DFT results

[HSE06@PBE] monoclinic ordered Cd0.5Zn0.5S0.75Se0.25 (space group Pm, No. 6): calculated Eg = 1.76 eV
[GW (G0W0@PBE)] AlGa2N3 (space group P-3m1): calculated Eg = 2.41 eV; vs lab value: AlGa2N3 (alloy, P63mc): band gap 4.09 eV (film, photoluminescence peak)
[r²SCAN] monoclinic ordered In0.5Ga0.5P0.5Sb0.5 (space group Cm, No. 8) (remark: doubtful: the gap is so narrow that the bands may be crossed or inverted): calculated Eg = 0.10 eV
[PBE0] tetragonal Pb3HfTi2O9 (space group P4/mmm, No. 123): calculated Eg = 3.57 eV